compound & symmetry & system & method & volume [Å³ per atom] & experiment \\
\hline
Cd6ZnTe7 & No. 160 & - & r²SCAN & 34 & - \\
Al2P & No. 164 & - & r2SCAN+rVV10 & 17 & - \\
Ti2Te & No. 194 & - & r²SCAN & 20 & - \\
CdLu2SiO6 & No. 148 & - & r²SCAN & 11 & - \\
smithsonite (ZnCO3) & - & 3 GPa & PBEsol & 9 & ZnCO3 (R-3c) at ambient pressure: volume = 9.39 Å³/atom (diffraction) \\
TiNb2C2 & Immm & - & LDA & 12 & - \\
ordered In0.2Ga0.8P0.6As0.4 & No. 160 & - & SevenNet-0+D3(BJ) (machine-learned potential) & 22 & - \\
NbRuRhCu & Pmmm & - & optB88-vdW & 14 & - \\